Computed values

NaTh3 (Pm-3m), (111) surface, 8.6 Å film by r2SCAN+SOC -> WF 3.49 eV
CsAlBr$_4$ (cesium tetrabromoaluminate) (Pnma, orthorhombic), (100) slab, thickness t = 12.6 Å by GGA-PBE -> average nearest-neighbour interatomic distance 2.564 Å, separation of the film's two opposite outermost atomic planes 11.84 Å, minimum distance between any two atoms 2.312 Å
CoSBr (Pmmn, orthorhombic) by rev-vdW-DF2 -> volume per atom 19.5 Å³/atom
BaCaNb2O6 (Amm2), neutral O vacancy (6-fold site), 30-atom cell by r2SCAN+rVV10 -> N(E) within ~0.4 eV of E$_F$ 0.279 states/eV per atom
ZrTi$_3$N$_4$(110) surface (P4/mmm, tetragonal), thickness t = 10.8 Å by GGA-PBEsol -> N(E) within ~0.2 eV of E$_F$ 0.415 states/eV per atom
TaRu$_2$Al (P4/mmm, tetragonal) by MACE-MPA-0 (machine-learned potential) (remark: without LO-TO splitting) -> highest Γ-point phonon frequency 352 cm-1
rock-salt scandium mononitride(001) surface, thickness t = 9.0 Å by DFT-LDA -> WF 3.83 eV
B2 CoFe by r²SCAN -> net magnetization 2.38 μB/atom [experimental value: saturation moment per atom = 2.42 μB (magnetization)]